DFT results

Experimentally, Ag2In2GeSe6 (Cc) has a band gap of 1.62 eV (100 K, optical absorption edge). Within DD-r²SCANH with spin-orbit coupling, Ag<sub>2</sub>In<sub>2</sub>GeSe<sub>6</sub> in Cc (structure relaxed with r2SCAN+rVV10) is found to have a calculated bandgap energy of 1.55 eV.
Experimentally, BeSiN2 (Pna21) has a volume of 8.36 Å³/atom (diffraction). Within HSE06+D3, orthorhombic beryllium silicon nitride is found to have an average volume per atom of 8.1 Å^3/atom.
Within HSE06+D3, C15 GdFe2 in Fd-3m is found to have an average volume per atom of 16.6 Å^3/atom.
Experiment gives ZnS (F-43m) a = 5.41 Å (quoted from Landolt-Börnstein). cubic zinc monosulfide was studied in PBE0, where its length of lattice vector a equals 5.421 Å.
In the lab, Hf5Sn3 (P63/mcm) shows a volume of 21.79 Å³/atom (diffraction). Within r²SCAN, Hf<sub>5</sub>Sn<sub>3</sub> in P6<sub>3</sub>/mcm is found to have an average volume per atom of 21.8 Å^3/atom.
When Ca5(PO4)3F (P63/m) is measured, the shear modulus is 46.4 GPa (apatite, powder, natural mineral, isotropic compact, extrapolated from high pressure to full density, ultrasonic wave propagation), the Young's modulus is 120 GPa (fluorapatite, mineral, ultrasonic), the C11 is 143.4 GPa (fluorapatite, sonic velocity), the C12 is 46 GPa (fluorapatite, 298 K), the C13 is 63.11 GPa (ultrasonic) and the C33 is 178 GPa (apatite). Within r²SCAN, pentacalcium fluoride triphosphate (Ca<sub>5</sub>(PO<sub>4</sub>)<sub>3</sub>F) in P6<sub>3</sub>/m is found to have a shear modulus of a randomly oriented polycrystal of 45.0 GPa, a Young's modulus (isotropic average) of 117 GPa, an elastic tensor component C<sub>11</sub> of 153 GPa, an elastic tensor component C<sub>12</sub> of 48.7 GPa, an elastic tensor component C<sub>13</sub> of 68.3 GPa and an elastic tensor component C<sub>33</sub> of 194 GPa.
In the lab, RhSn2 (I4/mcm) shows a = 6.398, c = 5.643 Å (diffraction). RhSn<sub>2</sub> in I4/mcm was studied in r²SCAN+D3, where its length of lattice vector a equals 6.402 Å and its lattice parameter c equals 5.675 Å.
Measurements on IrSe2 (Pnma) find an optical gap of 1.0 eV (298 K, approximate). Within r²SCANh, iridium(IV) selenide (IrSe<sub>2</sub>) in Pnma (geometry optimized with r2SCAN) is found to have a calculated bandgap energy of 0.70 eV.